* tetragonal GaAl₇N₈ (P4/mmm, #123): r²SCAN computed smallest direct gap 3.959 eV
* orthorhombic SnGeO₄ (Cmmm, #65), (001) in-plane biaxial strain of -1%: HSE06@PBE computed band gap 2.5 eV
* rhombohedral Rb₂TeCl₃Br₃ (R3m, #160): PBE (remark: doubtful) mean electron mass 0.53 electron masses
* Na2O (Pn-3m), on the lattice of Ag2O: HSEsol computed band gap 2.0 eV
* cubic Li3Bi (Fm-3m), -0.75% uniaxial strain along [111]: GW (G0W0 from PBE) computed band gap 1.0 eV [experimental value: unstrained Li3Bi (Fm-3m): band gap 0.7 eV (thermal gap)]
* tetragonal Sr₂H₂ClBr (P4mm, #99), P = 16 GPa: PET-OMAD-S (machine-learned potential) lowest optical phonon at the zone centre (negative if imaginary) 115.3 cm⁻¹
* rhombohedral CrIr₃Si₄ (R3, #146): PET-OMat-S (machine-learned potential) lowest optical phonon at the zone centre (negative if imaginary) 83.57 cm⁻¹
* trigonal AgPd (P3m1, #156), (112̄0) in-plane biaxial strain of -1.2%: PBE strain normal to the (11-20) plane 1.350 %
* ThRh2 (P63/mmc): r²SCAN volume 19 Å³ per atom [experimental value: volume 18.09 Å³/atom (diffraction)]
* orthorhombic Ge₂CO₆ (C222, #21): r²SCAN+rVV10 lowest optical phonon at the zone centre (negative if imaginary) -189.2 cm⁻¹
* rhombohedral HfZr (R3̄m, #166): PBE lowest optical phonon at the zone centre (negative if imaginary) 63.73 cm⁻¹
* monoclinic V₃Mn₂SbAs₃ (P2/m, #10): PBE lattice constant a 9.246 Å, lattice constant b 3.293 Å, lattice constant c 9.616 Å, β of the conventional cell 90.80 °
* triclinic Na₁₁Li₃Ni₂O₉ (P1, #1): r²SCAN net moment 0.2 μB per atom
* tetragonal GaAlWO₆ (P4̄2₁m, #113): PBE volume 10 Å³ per atom
* TiSnTeSSe₂, nanosheet, in-plane strain: +0.5%, biaxial: rSCAN ionization potential 5.9 eV
* trigonal YScInN₃ (P3m1, #156): PBE (remark: doubtful) hole mass (harmonic mean over directions) 0.432 m_e
* monoclinic NaSc₂AgO₄ (C2/m, #12): PBE computed smallest direct gap 2.751 eV
* CdIn2S4 (Fd-3m): PET-OMat-S (machine-learned potential) longitudinal speed of sound in a polycrystal 4.441 km/s, transverse speed of sound in a polycrystal 2.156 km/s, elastic Debye temperature 250.4 K [experimental value: Debye temperature 480 K (200 K, calorimetric, effective value from heat capacity at this temperature)]
* orthorhombic TmDy₂Ni₄Si₄ (Immm, #71): PBE energy of formation -0.8 eV per atom
* bismuth-II: PBE shortest distance from Bi to another atom 3.212 Å
* CaF2-type nickel disilicide, (001) in-plane biaxial strain of +1.5%: PET-MAD-S 1.6 (machine-learned potential) energy relative to the unstrained cell 4.634 meV/atom, mean in-plane stress, positive in tension 3.778 GPa
* orthorhombic Ge₃Si₇ (Imm2, #44), (001) in-plane biaxial strain of +1.5%: r²SCAN hole mass (harmonic mean over directions) 0.174 m_e, energy relative to the unstrained cell 4.922 meV/atom, mean in-plane stress, positive in tension 2.467 GPa
* NbW2Ge3Si3 (I4mm): PBEsol computed band gap 0.0 eV
* orthorhombic W₂S₃Se (Imm2, #44): r²SCAN+D3(BJ) volume 19 Å³ per atom
* W2Ge (Ibam): AM05 density of states within about 0.4 eV of the Fermi level 0.669 states/eV per atom
* rhombohedral HgSiN₂ (R3̄m, #166), P = 2.5 GPa: PET-MAD-S 1.6 (machine-learned potential) enthalpy relative to the I-42d structure 500.7 meV/atom
* Si6Ge5Sn (P3m1), +2% uniaxial strain along [0001]: rev-vdW-DF2 density of states within about 0.4 eV of the Fermi level 0.080 states/eV per atom
* rhombohedral Y₂ScInN₄ (R3m, #160), (0001) biaxial strain, ε_∥ = -4.5%, ε_⊥ = 0: PET-OMat-S (machine-learned potential) energy relative to the unstrained cell 77.48 meV/atom, mean in-plane stress, positive in tension -22.58 GPa
* orthorhombic SrLaCuO₄ (Cmcm, #63): WC (remark: doubtful: it includes the strain energy of another functional's geometry) energy of formation -2.3 eV per atom
* AuCu3-type ScIn₃, -3.6% axial strain in the [111] direction: PBEsol lattice constant a 4.436 Å, density 7.418 g/cm³, mean distance to the nearest neighbour 3.087 Å, shortest distance from In to its first shell of neighbours 3.087 Å, longest distance from In to its first shell of neighbours 3.186 Å, mean transverse strain 1.124 % [experimental value: unstrained ScIn3 (Cu3Au type, Pm-3m): a = 4.477 Å]
* HfSnSe₂Te₂, nanosheet, in-plane strain: +1.2%, biaxial: PET-OMAD-S (machine-learned potential) energy relative to the unstrained cell 2.355 meV/atom, mean in-plane stress, positive in tension 0.701 N/m
* trigonal ZnGeNAs (P3m1, #156): SCAN density of states within about 0.2 eV of the Fermi level 0.509 states/eV per atom